First-principles data

crystal  space group  system  experiment  method  result
alpha-B  R-3m  +0.75% uniaxial strain along [11-20]  unstrained B (R-3m): volume = 7.32 Å³/atom (diffraction)  MACE-MPA-0 (machine-learned potential)  mean atomic volume 7.2 Å^3/atom
CaSr3Zn2  P4mm  -  -  r²SCAN  ρ × λ parallel to the c axis 23.23 10⁻¹⁶ Ω m²
wurtzite GaP  No. 186  -  GaP (P63mc): band gap = 2.19 eV (nanostructure, film, 10 K, photoluminescence excitation)  HSE06  theoretical smallest direct gap 2.200 eV
monoclinic Bi2SO6  No. 15  -  -  MACE-MPA-0+D3(BJ) (machine-learned potential)  heat of formation -1.68 eV per atom